At the r²SCAN+rVV10 level, Mg6InSn (P4/mmm) (remark: doubtful: it includes the strain energy of another functional's geometry) shows a formation energy of -0.13 eV per atom.
At the GGA-PBEsol level, Ge1 Sb4 Sn1 Te8 (Cm) (ε_biax = +1.2% in the (001) plane) shows a longest distance from Sn to its first shell of neighbours of 3.380 Å and a strain normal to the (001) plane of -0.766 %.
According to WC, zinc-blende GaBi (F-43m) has a density of states within about 0.2 eV of the Fermi level of 0.131 states/eV per atom.
At the rev-vdW-DF2 level, Ag1 In1 O1 (Pma2) shows a volume of 19.1 Å³ per atom.
According to LDA, Ga1 In1 N3 Sc1 (C2/c) (remark: doubtful: it includes the strain energy of another functional's geometry) has an energy relative to the Imm2 order of -0.504 meV/atom.
At the GGA-PBE level, Ag1 Al3 Cu1 (R3m) shows a volume of 15.7 Å³ per atom.
According to GGA-PBEsol, Ge3Si3N8 (Pm) has a volume of 11.4 Å³ per atom.
At the GGA-PBEsol level, Si2N2O (Cmc21) (-1.2% uniaxial strain along [100]) shows a mean electron effective mass of 0.64 electron masses.
According to ADP (force field), hexagonal close-packed Zr has a volume of 23.1 Å³ per atom. Experiment gives it a volume of 23.28 Å³/atom (diffraction).
At the HSE06@PBE level, Al1 Ga1 In2 N4 (P3m1) (ε_biax = +1.6% in the (0001) plane) shows a computed smallest direct gap of 1.528 eV.
According to r²SCAN, C1 F1 Na1 O3 Zn1 (P-6m2) (pressure: 6 GPa) has a lattice constant a of 4.776 Å, a lattice constant c of 3.734 Å, a density of 3.768 g/cm³, a mean distance to the nearest neighbour of 1.604 Å, a shortest distance from O to its first shell of neighbours of 1.279 Å and a longest distance from O to its first shell of neighbours of 1.279 Å.
At the GGA-PBE level, S5 V2 (Cmmm) (pressure: 1.5 GPa) shows a volume of 21.5 Å³ per atom.
At the non-SCC DFTB (tight binding) level, C3 Si5 (P-43m) (ε_biax = +1.5% in the (001) plane) (remark: without LO-TO splitting) shows a highest zone-center phonon frequency of 730 cm⁻¹.
At the GGA-PBE level, N2 S2 Si1 V2 (P-6m2) shows a lattice constant a of 3.020 Å, a lattice constant c of 10.36 Å, a density of 4.505 g/cm³, a mean distance to the nearest neighbour of 2.082 Å, a shortest distance from N to its first shell of neighbours of 1.744 Å and a longest distance from N to its first shell of neighbours of 2.168 Å.
According to SevenNet-0 (machine-learned potential), ordered Zr0.25Hf0.75O2 (Pmm2) has a volume of 21.3 Å³ per atom.
At the rSCAN level, Cu1 Ni2 Rh1 (Cmmm) (remark: doubtful) shows a spin polarisation near the Fermi level of -47.29 %.
At the HSE06@PBE level, Cd1 Mg2 O4 Zn1 (P3m1) shows a computed smallest direct gap of 2.417 eV.
At the PBE+D3(BJ) level, ordered VS0.5Se1.5 (P3m1) shows a volume of 18.5 Å³ per atom.
At the r²SCAN+D3(BJ) level, Al1 B5 N6 (P-62m) (+1.5% [1-100] uniaxial strain) (remark: doubtful) shows a mean electron effective mass of 0.75 electron masses.
At the MACE-MPA-0 (machine-learned potential) level, rock-salt AgCl (Fm-3m) (-0.8% uniaxial strain along [001]) shows a volume of 22.3 Å³ per atom. Measurements on unstrained AgCl (Fm-3m) find a volume of 21.33 Å³/atom (diffraction).
According to r²SCAN, 4H-Cu (P63/mmc) has a volume of 11.4 Å³ per atom. Measurements on Cu (Fm-3m) find a volume of 11.50 Å³/atom (diffraction).
At the WC level, As2 In3 Sb1 (I-4m2) shows a formation energy of -0.14 eV per atom.
According to GGA-PBE, Cr1 N4 Nb1 Ta2 (P3m1) has a net magnetic moment of 0.15 μB per atom.
At the GGA-PBEsol level, Li4PCl (R-3m) (+2% biaxial strain in the (0001) plane) (remark: doubtful) shows a hole mass (harmonic mean over directions) of 0.470 m_e.
At the r²SCAN+rVV10 level, Li2GeWO6 (P4/m) shows a volume of 10.0 Å³ per atom.
At the GGA-PBE level, Ca1 Cl6 Pb2 (I4/mmm) shows a hole mass (harmonic mean over directions) of 2.246 m_e.
According to PBE+D3, Al2 Ga3 In1 N6 (P3m1) (ε_biax = +2.25% in the (0001) plane) has a mean electron effective mass of 0.17 electron masses.
At the GGA-PBEsol level, ordered Ga0.5Al0.5N (P3m1) shows a computed band gap of 2.71 eV.
According to LDA, Ge1 N4 Si2 (Imma) (+3.38% shear deformation between [010] and [001]) has a computed smallest direct gap of 1.680 eV.
At the r²SCAN+D3(BJ)-ATM level, Cd2 Mg1 S2 Se1 (P3m1) (fixed MgZn2S2Se cell) shows a computed band gap of 2.06 eV.
At the r²SCAN+rVV10 level, wolframite-type MnWO4 ((100)-plane biaxial strain: +4.5%, cell clamped out of plane) shows a hole mass (harmonic mean over directions) of 1.150 m_e and a largest spin moment on one atom of 4.519 μB. Experiment gives MnWO4 (P2/c) an ordered moment of 4.6 μB (for Mn, at a low temperature, by neutron powder diffraction, on a polycrystal).
According to r²SCAN, L10 MnNi (P4/mmm) (remark: doubtful: it relaxed to a cell whose proportions differ from the given one's by over 8%) has a volume of 12.0 Å³ per atom. When MnNi (P4/mmm) is measured, the volume is 11.89 Å³/atom (diffraction).